| formula | symmetry | case | theory | remark | result | lab value |
|---|---|---|---|---|---|---|
| Ag<sub>2</sub>BC | #187 | - | LAK | - | DOS within ~0.4 eV of E<sub>F</sub> 0.174 states/eV per atom | - |
| LaRhGe3 | I4mm | Ga substituting for Ge (4-fold site), 1 in 15 | WC | - | DOS within ~0.4 eV of E<sub>F</sub> 0.322 states/eV per atom | - |
| chromium tribromide (CrBr<sub>3</sub>) | #148 | nanosheet, 1L | TPSS | - | conduction band minimum below the vacuum level 4.62 eV | - |
| AgAl5 | P2/m | B substituting for Al (next to 1 Ag and 11 Al), 1 in 30 | r²SCAN | doubtful: it includes the strain energy of another functional's geometry | substitution energy 2.01 eV | - |
| orthorhombic PdS2 | Pbca | (010) surface, 8.4 Å film | r2SCAN+rVV10 | - | surface energy 0.85 J/m² | - |
| (100)-oriented SbVO<sub>4</sub> surface | #119 | film thickness 3.9 Å | GGA-PBE | doubtful: it includes the strain energy of another functional's geometry | surface energy -0.29 J/m² | - |
| NiIr<sub>11</sub> | #187 | - | GGA-PBE | - | DOS within ~0.4 eV of E<sub>F</sub> 1.300 states/eV per atom | - |
| (010)-oriented Al<sub>3</sub>NPSb surface | #8 | film thickness 7.3 Å | r²SCAN | - | IP 5.20 eV | - |
| tetradymite-type Sb2SeTe2 | R-3m | Bi substituting for Te, 1 in 14 | LDA | doubtful: it includes the strain energy of another functional's geometry | substitution energy 0.68 eV | - |
| C | Fd-3m | (110) surface, 6.3 Å film, hydrogen-capped | HSE | - | computed electronic band gap 3.01 eV | C (diamond, Fd-3m): band gap 5.45 eV (undoped) |
| (110)-oriented Al<sub>3</sub>Ag<sub>2</sub>Ni surface | #123 | film thickness 4.2 Å | GGA-PBE | - | surface energy 0.99 J/m² | - |
| GaAlIn₂O₆ | R3 | - | GGA-PBEsol | doubtful | hole effective mass (harmonic mean over directions) 1.800 m_0 | - |
| (10-10)-oriented Al<sub>5</sub>W surface | #182 | film thickness 4.3 Å | r²SCAN | - | vacuum work function 4.58 eV | - |
| δ′-niobium nitride | - | - | GGA-PBE | - | DOS within ~0.2 eV of E<sub>F</sub> 0.199 states/eV per atom; ⟨v<sub>F</sub>⟩ 4.745 10⁵ m/s | - |
| Mo<sub>4</sub>S<sub>3</sub>Se<sub>3</sub>Te<sub>2</sub> | #6 | neutral tellurium vacancy (site 2 of 2), 24 atoms/cell | PBE+D3(BJ) | - | computed occupied-unoccupied gap 0.097 eV | - |
| Al<sub>4</sub>FeMnMo<sub>6</sub> | #107 | - | GGA-PBEsol | - | net magnetic moment μ 0.06 μ_B/atom | - |
| 1T-vanadium disulfide | - | - | r2SCAN+D3(BJ) | - | length of lattice vector a 3.176 Å; unit-cell edge length c 5.798 Å | a = 3.22 Å |
| (110)-oriented BaGe<sub>5</sub> surface | #74 | film thickness 8.4 Å | GGA-PBEsol | - | DOS within ~0.2 eV of E<sub>F</sub> 0.346 states/eV per atom | - |
| HgPd<sub>2</sub>Te<sub>3</sub> | #164 | - | PW91 | - | formation energy -0.27 eV atom⁻¹ | - |
| Be3ZnTe4 | R3m | - | GGA-PBEsol | - | computed widest band gap in the vicinity of the Fermi level 1.586 eV; computed occupied-unoccupied gap 1.586 eV | - |
| cuprous oxide (Cu<sub>2</sub>O) | #134 | substitutional manganese impurity at the copper site, -1.5% biaxial strain in the (001) plane, 1/16 doping | GGA-PBEsol | - | total magnetic moment per cell 4.031 μB | - |
| BiSb<sub>3</sub>Te<sub>6</sub> | #8 | neutral antimony vacancy (site 2 of 3), 30-atom supercell, elemental reference states | r2SCAN+D4 | doubtful: it includes the strain energy of another functional's geometry | E<sub>f</sub> 1.98 eV | - |
| (001)-oriented body-centered cubic molybdenum surface | - | film thickness 15.8 Å | GGA-PBE | - | surface energy 3.23 J/m² | Mo (Im-3m): mean surface energy 1.96 J/m² (solid at melting point) |
| (0001)-oriented ilmenite-type lithium niobate surface | #148 | film thickness 4.7 Å | GGA-PBEsol | - | conduction band minimum below the vacuum level 2.55 eV | LiNbO3 (R3c): electron affinity 1.5 eV |